Zn2GeSe3 (P3m1, no. 156) by rev-vdW-DF2 -> volume 25.7 Å³ per atom
AuInSb2 (P3m1, no. 156) by PBE+SOC -> density of states within about 0.2 eV of the Fermi level 0.572 states/eV per atom, mean Fermi velocity 5.812 10⁵ m/s
Al3InP4 (Amm2) by GW (G0W0@PBEsol) -> calculated smallest direct gap 2.131 eV
SnSi4C3Ge2 (P3m1, no. 156), under 10 GPa pressure by r²SCAN -> density of states within about 0.2 eV of the Fermi level 0.144 states/eV per atom
In3Sc4YN8 (Pm, no. 6), +2% (001) biaxial strain by PBEsol -> mean electron mass 0.35 electron masses
ZrTa (P-3m1) by r²SCAN -> density of states within about 0.2 eV of the Fermi level 1.551 states/eV per atom, mean Fermi velocity 2.789 10⁵ m/s
CaSnTi2O6 (P4/mmm) by revPBE -> volume 12.2 Å³ per atom
CuLiBr2, freestanding sheet, uniaxial strain εyy = -0.5%, y in-plane and ⊥ shortest lattice vector by HSE06+D3(BJ) (remark: doubtful: the reference from which the result counts may be unsound) -> electron affinity 2.71 eV
SnO (Pmn21, no. 31), -2% [001] uniaxial strain by rSCAN -> mean electron mass 0.32 electron masses
BiSbO4 (Cmmm, no. 65) by mBJ -> hole mass (harmonic mean over directions) 0.822 m_e
ZnMn2S3 (Immm, no. 71), +4.5% [001] uniaxial strain by PBEsol (remark: not the ground state) -> net moment 1.46 μB per atom
NbScO4 (Cmc21, no. 36) by SevenNet-0 (machine-learned potential) -> energy of formation -2.93 eV per atom
rock-salt SrSe by WC -> mean electron mass 0.35 electron masses
B2 RuZr by PBEsol -> density of states within about 0.2 eV of the Fermi level 0.297 states/eV per atom, mean Fermi velocity 6.346 10⁵ m/s, Drude plasma energy (mean over directions) 4.943 eV, resistivity times mean free path, ρλ (mean over directions) 15.84 10⁻¹⁶ Ω m²
NbTa2HfC4 (P2/m, no. 10) by MS2 (remark: doubtful: it includes the strain energy of another functional's geometry) -> energy of formation -0.68 eV per atom
Ti3GeO8 (Cmmm, no. 65), +1.2% (010) biaxial strain by MACE-MPA-0 (machine-learned potential) -> volume 10.6 Å³ per atom
AuNaTe (P63/mmc, no. 194), +0.5% [0001] uniaxial strain by PBE -> volume 27.8 Å³ per atom [experiment: unstrained AuNaTe (P63/mmc): volume 25.54 Å³/atom (diffraction)]
LiAlSi2N4 (I-4) by PBE (remark: doubtful) -> hole mass (harmonic mean over directions) 2.391 m_e
PbGeAs2 (R3m) by PET-OMAD-S+D3(BJ) (machine-learned potential) -> lowest optical phonon at the zone centre (negative if imaginary) 18.80 cm⁻¹
ordered Si3.5Ge0.5C3 (R3m, no. 160) by rev-vdW-DF2 -> lattice constant a 3.071 Å, lattice constant c 61.86 Å, density 3.366 g/cm³, mean distance to the nearest neighbour 1.930 Å, shortest distance from Ge to its first shell of neighbours 2.508 Å, longest distance from Ge to its first shell of neighbours 2.508 Å
CrSe2, freestanding sheet, uniaxial strain εyy = +1%, y in-plane and ⊥ shortest lattice vector by LDA -> net moment 0.70 μB per atom
SnTiS4, freestanding sheet, biaxial strain ε∥ = +1% by PBE -> ionization potential 6.50 eV
WTe2 (Pmn21) by PBE+D3(BJ) -> volume 24.7 Å³ per atom
BiSeBr (Pnma) by PBE0@PBE -> calculated smallest direct gap 2.829 eV [experiment: BiSeBr (Pnma): smallest direct gap 1.54 eV (film, room-temperature photoluminescence peak)]
AlIn2GaN4 (Cm) by PET-MAD-S 1.6+D3(BJ) (machine-learned potential) -> volume 13.0 Å³ per atom
NiRuFe2 (R-3m, no. 166) by vdW-DF-cx -> density of states within about 0.2 eV of the Fermi level 1.196 states/eV per atom, mean Fermi velocity 2.890 10⁵ m/s, spin polarisation near the Fermi level -17.20 %, largest spin moment on one atom 2.091 μB
pyrite-type RuO2, under 3 GPa pressure by LAK -> calculated band gap 0.00 eV [experiment: RuO2 (rutile, P42/mnm) at ambient pressure: band gap 0 eV (metallic, no gap)]
PdAuAgPb (R-3m), at 5 GPa by WC -> calculated band gap 0.00 eV
beta-Ga2O3 (C2/m, no. 12) by PBE (remark: doubtful: it includes the strain energy of another functional's geometry) -> energy of formation -1.78 eV per atom [experiment: formation enthalpy -1083.5 kJ/mol (298 K)]
ordered AlP0.2As0.8 (I-4, no. 82), -3% (001) biaxial strain by PET-OMat-S+D3(BJ) (machine-learned potential) -> volume 21.5 Å³ per atom
GaSe, freestanding sheet, biaxial strain ε∥ = +1.2% by AM05 -> ionization potential 5.71 eV
NiCoTiSi6 (I4mm, no. 107), +3% [100] uniaxial strain by CHGNet 0.3.0 (machine-learned potential) -> energy relative to the unstrained cell 3.552 meV/atom, uniaxial stress, positive in tension 2.649 GPa